Computed values

SevenNet-0+D3(BJ) (machine-learned potential) run on KAlSnO4 (space group I-4) finished: single-crystal elastic constant C44 = 15.76 GPa, Poisson's ratio (Voigt–Reuss–Hill average) = 0.323, longitudinal wave velocity of the polycrystalline aggregate = 4.135 km s⁻¹, speed of sound (shear waves, polycrystal) = 2.114 km s⁻¹, elastic-constant Debye temperature T_D = 269.4 K
hybrid DFT (HSE06) run on Sc2TiZn (space group P4/mmm) finished: volume = 19.9 Å3/atom
DFT-LDA run on GaIn₂N₃ (space group I-4m2) finished: volume = 13.8 Å3/atom
hybrid DFT (HSE06) run on Al₆CuRh (space group Fm-3m) finished: volume = 14.7 Å3/atom
optPBE-vdW run on ZnPd₂Ca₂ (space group C2/m) finished: volume = 21.8 Å3/atom
WC run on PbBaSe₂ (space group P4/mmm) (remark: without LO-TO splitting) finished: highest Γ-point phonon frequency = 158 cm^-1
DFT (PBEsol) run on AlAg₂Sc₃ (space group P-3m1) finished: formation energy = -0.36 eV atom⁻¹
PBEsol+DMFT run on V₄Ta (space group I4/m) finished: long-time d-shell moment in the paramagnet (maximum over sites) = 0.352 Bohr magnetons, maximum equal-time d-shell moment = 1.917 Bohr magnetons, quasiparticle mass enhancement = 1.325
DFT-LDA run on stannous oxide (SnO) (space group Pmn2₁), +3.6% shear strain between [100] and [001] finished: strain energy = 1.769 meV atom⁻¹, σ_shear = 0.910 GPa
DFT (r2SCAN) run on AlTlPAs (space group Cc) finished: harmonic mean of the directional hole effective masses = 0.148 mₑ
optB86b-vdW run on Ti3N4 (space group C2/m) finished: electron effective mass = 0.56 mₑ
PET-OMAD-S (machine-learned potential) run on B1 sodium bromide finished: bulk elastic modulus = 21 GPa; vs measured: bulk modulus 20.6 GPa